r²SCAN run on tetragonal In3 La2 [#127] (remark: metallic, and in good metals electrons carry most of the heat) finished: bulk over shear modulus = 1.99, longitudinal sound speed = 3.61 km/s, transverse sound speed = 1.98 km/s, mean sound speed = 2.21 km/s, Debye temperature = 211 K, minimum lattice thermal conductivity = 0.43 W/(m K)
r²SCAN run on tetragonal Ca1 Rh1 Ti1 [#129] (remark: metallic, and in good metals electrons carry most of the heat) finished: bulk over shear modulus = 3.49, longitudinal sound speed = 4.15 km/s, transverse sound speed = 1.89 km/s, mean sound speed = 2.13 km/s, Debye temperature = 226 K, minimum lattice thermal conductivity = 0.56 W/(m K)
r2SCAN+U run on cubic uranium dioxide finished: bulk over shear modulus = 2.36, longitudinal sound speed = 5.43 km/s, transverse sound speed = 2.82 km/s, mean sound speed = 3.16 km/s, Debye temperature = 393 K, minimum lattice thermal conductivity = 1.1 W/(m K); vs experiment: longitudinal speed of sound 5180 m/s (ceramic), transverse speed of sound 2841.8 m/s, Debye temperature 377 K (neutron diffraction)
r²SCAN run on tetragonal Au1 Ga6 Sr1 [#123] (remark: metallic, and in good metals electrons carry most of the heat) finished: bulk over shear modulus = 2.95, longitudinal sound speed = 3.67 km/s, transverse sound speed = 1.77 km/s, mean sound speed = 1.99 km/s, Debye temperature = 218 K, minimum lattice thermal conductivity = 0.54 W/(m K)
r²SCAN run on hexagonal zinc oxide [#186] finished: bulk over shear modulus = 3.62, longitudinal sound speed = 5.99 km/s, transverse sound speed = 2.69 km/s, mean sound speed = 3.04 km/s, Debye temperature = 397 K, minimum lattice thermal conductivity = 1.2 W/(m K); vs experiment: ZnO (hexagonal, point group 6mm, P63mc): longitudinal speed of sound 6400 m/s, or 6.4 km/s (single crystal, extensional mode); ZnO (wurtzite, P63mc): Debye temperature 416 K (extrapolated to 0 K); ZnO (zincite, P63mc): transverse speed of sound 2.95 km/s
r²SCAN run on CaScAgIn [F-43m] (remark: metallic, and in good metals electrons carry most of the heat) finished: bulk over shear modulus = 2.67, longitudinal sound speed = 4.02 km/s, transverse sound speed = 2.01 km/s, mean sound speed = 2.25 km/s, Debye temperature = 233 K, minimum lattice thermal conductivity = 0.54 W/(m K)
r²SCAN run on tetragonal H7 Na3 Ru1 [#136] finished: bulk over shear modulus = 1.61, longitudinal sound speed = 4.74 km/s, transverse sound speed = 2.77 km/s, mean sound speed = 3.07 km/s, Debye temperature = 415 K, minimum lattice thermal conductivity = 1.2 W/(m K)
r²SCAN run on tetragonal Fe3 Ru1 Ta4 [#123] (remark: metallic, and in good metals electrons carry most of the heat) finished: bulk over shear modulus = 2.81, longitudinal sound speed = 4.89 km/s, transverse sound speed = 2.40 km/s, mean sound speed = 2.70 km/s, Debye temperature = 327 K, minimum lattice thermal conductivity = 0.89 W/(m K)
r²SCAN run on tetragonal Co4 Rh1 Sc5 [#123] (remark: metallic, and in good metals electrons carry most of the heat) finished: bulk over shear modulus = 1.63, longitudinal sound speed = 5.77 km/s, transverse sound speed = 3.35 km/s, mean sound speed = 3.72 km/s, Debye temperature = 442 K, minimum lattice thermal conductivity = 1.1 W/(m K)
r²SCAN run on monoclinic Ni2 Sn3 Sr3 [#12] (remark: metallic, and in good metals electrons carry most of the heat) finished: bulk over shear modulus = 1.94, longitudinal sound speed = 3.50 km/s, transverse sound speed = 1.94 km/s, mean sound speed = 2.16 km/s, Debye temperature = 214 K, minimum lattice thermal conductivity = 0.45 W/(m K)
r²SCAN run on Y4PS3 [Cmmm] (remark: metallic, and in good metals electrons carry most of the heat) finished: bulk over shear modulus = 1.66, longitudinal sound speed = 6.05 km/s, transverse sound speed = 3.50 km/s, mean sound speed = 3.88 km/s, Debye temperature = 415 K, minimum lattice thermal conductivity = 0.94 W/(m K)
r²SCAN run on hexagonal niobium nitride [#189] (remark: metallic, and in good metals electrons carry most of the heat) finished: bulk over shear modulus = 1.69, longitudinal sound speed = 8.32 km/s, transverse sound speed = 4.79 km/s, mean sound speed = 5.31 km/s, Debye temperature = 702 K, minimum lattice thermal conductivity = 2.0 W/(m K); vs experiment: NbN (hexagonal epsilon-NbN, P63/mmc): longitudinal speed of sound 8.77 km/s (ceramic, 300 K, ultrasonic interferometry), transverse speed of sound 4.91 km/s (ceramic, 300 K, ultrasonic interferometry), Debye temperature 738 K (ceramic, 300 K, from elastic constants, ultrasonic interferometry)
r²SCAN run on orthorhombic Cu1 Ir1 Zn6 [#25] (remark: metallic, and in good metals electrons carry most of the heat) finished: bulk over shear modulus = 2.55, longitudinal sound speed = 4.52 km/s, transverse sound speed = 2.29 km/s, mean sound speed = 2.57 km/s, Debye temperature = 322 K, minimum lattice thermal conductivity = 0.90 W/(m K)
r²SCAN run on Rb2SeO4 [Pnma] finished: bulk over shear modulus = 2.03, longitudinal sound speed = 3.38 km/s, transverse sound speed = 1.84 km/s, mean sound speed = 2.06 km/s, Debye temperature = 230 K, minimum lattice thermal conductivity = 0.55 W/(m K)
r2SCAN+U run on CoRhTeO6 [P-31c] finished: bulk over shear modulus = 2.13, longitudinal sound speed = 6.13 km/s, transverse sound speed = 3.29 km/s, mean sound speed = 3.67 km/s, Debye temperature = 491 K, minimum lattice thermal conductivity = 1.4 W/(m K)
r2SCAN+rVV10 run on rhombohedral B1 Se2 Ta2 [#166] (remark: metallic, and in good metals electrons carry most of the heat) finished: bulk over shear modulus = 1.56, longitudinal sound speed = 3.55 km/s, transverse sound speed = 2.09 km/s, mean sound speed = 2.32 km/s, Debye temperature = 264 K, minimum lattice thermal conductivity = 0.63 W/(m K)